titanium digermanide (I4/mmm) / PBEsol / volume 16.7 Å³/atom; vs expt.: TiGe2 (Fddd): volume 15.97 Å³/atom (diffraction)
WSnS3Se (P3m1), -1% biaxial strain in the (0001) plane / PBE+D3(BJ) / volume 20.0 Å³/atom
TiNb2TaC4 (P2/m), +2.4% uniaxial strain along [010] / PBEsol / lowest optical phonon at the zone centre (negative if imaginary) 127.3 cm⁻¹
thortveitite-type indium germanate, at 6 GPa / HSE06@PBE / calculated band gap 4.00 eV; vs expt.: In2Ge2O7 (C2/m) at ambient pressure: band gap 4.43 eV
HfWVC3 (P-3m1), at 15 GPa / PBE / lowest optical phonon at the zone centre (negative if imaginary) 58.62 cm⁻¹
IrAgCd4Ga2 (R3m) / PBEsol / density of states within about 0.2 eV of the Fermi level 0.400 states/eV per atom
Cd2Bi2Se5 (P-3m1) / rev-vdW-DF2 (remark: without LO-TO splitting) / highest zone-center phonon frequency 178 cm-1
Zr (Fm-3m) / PBE / density of states within about 0.2 eV of the Fermi level 1.417 states/eV per atom
platinum disulfide, nanosheet / PBEsol / ionization energy 6.33 eV
CuAu-ordered GaAlAs2 (P-4m2), -1% biaxial strain in the (001) plane / WC / calculated smallest direct gap 0.783 eV
Al2PAs (R3m), -1% biaxial strain in the (0001) plane / PBEsol (remark: without LO-TO splitting) / highest zone-center phonon frequency 422 cm-1
Sb2S2Te (I4/mmm), at 1.5 GPa / PET-MAD-S 1.6 (machine-learned potential) / volume 24.9 Å³/atom